Computed values

Crystal; Space group; Functional; Volume [Å³/atom]; observed
cubic Na2 O12 Pb1 S3 Sn1; No. 198; r²SCAN; 14.3; -
NiAs-type titanium monoantimonide; No. 194; r²SCAN; 22.1; volume = 22.91 Å³/atom (diffraction)
TaNi12Ge3; P4/mmm; GGA-PBEsol; 11.2; -
orthorhombic Co2 Nb3 Ni2 Sn4 V1; No. 35; r²SCAN; 17.4; -
rhombohedral Sb8 Te9; No. 166; r2SCAN+rVV10; 32.5; volume = 31.85 Å³/atom (293 K, diffraction)
orthorhombic Ni4 O6 Pt1; No. 70; r2SCAN+U; 10.2; -
Sb4(AsN2)(N3)11; P1; r2SCAN+rVV10; 14.8; -
Li3Ca9Nd3Mg34Zn9; R3m; r²SCAN; 23.6; -
trigonal Fe3 Si6 Y2; No. 164; r²SCAN; 15.3; -
orthorhombic Cu5 Ga2 Zn1; No. 25; r²SCAN; 12.5; -
rhombohedral Al2 Sb1 Se1; No. 160; r2SCAN+D4; 27.3; -
TiCu4In5; Cmmm; r²SCAN; 18.1; -